DFT results

compound	space group	case	method	remark	result	experiment
orthorhombic YAlO3	-	+1% biaxial strain in the (001) plane	HSE06	-	theoretical Eg^dir 7.546 eV; elastic strain energy 2.017 meV per atom; mean in-plane normal stress in the tension-positive convention 3.701 GPa	-
Sc2Co3Al intermetallic	P63/mmc	-	PET-OMat-S (machine-learned potential)	-	C44 29.38 GPa; Voigt-Reuss-Hill Poisson ratio ν_VRH 0.341; longitudinal sound speed in the polycrystalline material 5.730 km s⁻¹; aggregate shear-wave velocity VS 2.817 km s⁻¹; ΘD (elastic) 388.5 K	-
iron platinum nickel nitride (Fe2PtNiN)	P4/mmm	at 10 GPa	LDA	-	net spin moment 1.16 μB/atom	-
TiMnCoSn intermetallic	F-43m	-	r²SCAN+rVV10	-	mean atomic volume 13.5 Å^3/atom	-
iron titanium silicide (Fe4TiSi3)	P4/mmm	+2% biaxial strain in the (001) plane	LDA	-	density of states within about 0.2 eV of the Fermi energy 0.278 states/eV per atom	-
Hf6Bi2P	P-62m	-	r2SCAN	doubtful: two programs disagree under PBEsol	RI at 589 nm 4.146	-
Y4Co3Zn intermetallic	Pmm2	-0.5% biaxial strain in the (010) plane	PBEsol+DMFT	-	largest long-lived d-shell local moment in the paramagnetic state 0.354 μ_B; largest equal-time local magnetic moment of any d shell 1.459 μ_B; quasiparticle mass enhancement factor m*/mb 1.358	-
silver manganese fluoride (AgMnF3)	Pm-3m	-	HSE06	-	net spin moment 1.00 μB/atom	-
HgCd3Se3Te	P3m1	-	HSE06	-	theoretical Eg^dir 0.474 eV	-
Ge2Bi2Te5	P1	P1 order with 56% unlike pairs	HSE06	-	energy relative to the ordered Cm structure -0.052 meV per atom	-
TiCu6Al5 intermetallic	Cmmm	-	PET-MAD-S 1.6 (machine-learned potential)	doubtful: it relaxed to a cell whose proportions differ from the given one's by over 8%	mean atomic volume 13.2 Å^3/atom	-
MnCo3	P63/mmc	on the lattice of WCo3	HSE06	-	density of states within about 0.2 eV of the Fermi energy 0.320 states/eV per atom; electron spin polarization in an energy window around EF -32.91 %; largest atomic spin magnetic moment 3.909 μ_B	unstrained Co0.75Mn0.25 (alloy, Fm-3m): ordered moment = 0.6 μB (for Co, average moment)
hafnium zirconium tungsten nitride (Hf2ZrW3N6)	P-62m	-	TPSS	-	theoretical band gap 0.00 eV	-
Hg8S6TeSe	Pm	on the lattice of Cd8S6TeSe	PBEsol+D3	-	theoretical band gap 0.00 eV	-
strontium cobalt palladium oxide (SrCoPdO6)	P312	-	r2SCAN	-	density of states within about 0.2 eV of the Fermi energy 0.490 states/eV per atom; electron spin polarization in an energy window around EF -99.35 %; largest atomic spin magnetic moment 1.201 μ_B	-
TeAsCl	P3m1	-	r²SCAN+D3(BJ)	-	mean atomic volume 26.7 Å^3/atom	-
gold aluminum tin selenide (AuAlSnSe4)	C2	C2 order	r2SCAN	doubtful: it includes the strain energy of another functional's geometry	ΔHf -0.48 eV per atom	-
Fe3Pt intermetallic	P4/mmm	-	WC	-	net spin moment 2.14 μB/atom	Fe3Pt (Cu3Au type, Pm-3m): saturation moment per atom = 2.24 μB (0 K, ordered state)
CsCl-type IrAl	-	-	PET-OMat-S (machine-learned potential)	-	ΔHf -0.95 eV per atom	formation enthalpy = -185 kJ/mol, or -0.961 eV per atom (give or take 0.018, by direct synthesis calorimetry)
Zn4SiGe3O12	Cm	-	GW (G0W0@PBEsol)	-	theoretical band gap 5.19 eV	-
Nb4Al3Mo2 intermetallic	P-3m1	-	HSE06	-	lowest ω_opt(Γ) (< 0 if imaginary) 89.07 cm⁻¹	-
chalcopyrite-type ZnGeP2	-	+3% uniaxial strain along [110]	GLLB-SC	-	theoretical band gap 1.78 eV	unstrained ZnGeP2 (I-42d): band gap = 2.0 eV (single crystal, absorption edge and electroreflectance)
palladium niobium selenide (PdNb2Se6)	-	two-dimensional structure	PBEsol	-	theoretical band gap 0.00 eV	-
manganese copper germanide (Mn2Cu3Ge)	P63/mmc	-	r2SCAN	not the ground state	density of states within about 0.4 eV of the Fermi energy 0.417 states/eV per atom; electron spin polarization in an energy window around EF -27.49 %; largest atomic spin magnetic moment 4.082 μ_B	-
lead niobium fluoride (PbNbF6)	Fm-3m	-	LDA	-	lowest ω_opt(Γ) (< 0 if imaginary) -44.20 cm⁻¹	-
V3Si	I-4	on the lattice of Nb3Si	HSE06	-	theoretical band gap 0.00 eV	unstrained V3Si (Pm-3n): band gap = 0 eV (a metal, no gap)
Ni5Co2Pt4 intermetallic	Cm	-	r2SCAN	-	net spin moment 0.87 μB/atom	-
hexagonal ZnTe	P63mc	-1.6% biaxial strain in the (10-10) plane	HSE06	-	theoretical band gap 2.25 eV	ZnTe (P63mc): band gap = 2.3 eV (nanostructure, micro-photoluminescence of single nanowires at room temperature)
lanthanum niobium oxide (LaNbO4)	I41/amd	-	SevenNet-l3i5+D3(BJ) (machine-learned potential)	-	bulk modulus K 112 GPa	LaNbO4 (C2/c): bulk modulus = 111 GPa (high-pressure study to 3.3 GPa)
LuHOSe	P21/m	-	r2SCAN	-	theoretical band gap 2.60 eV	-
AgAlO2	P63/mmc	+1.2% biaxial strain in the (11-20) plane	DD-r²SCANH	-	theoretical band gap 3.11 eV	unstrained AgAlO2 (β, cristobalite type): band gap = 2.95 eV
Ag2SbGaTe4	Fmm2	-	r2SCAN	-	density of states within about 0.4 eV of the Fermi energy 0.148 states/eV per atom	-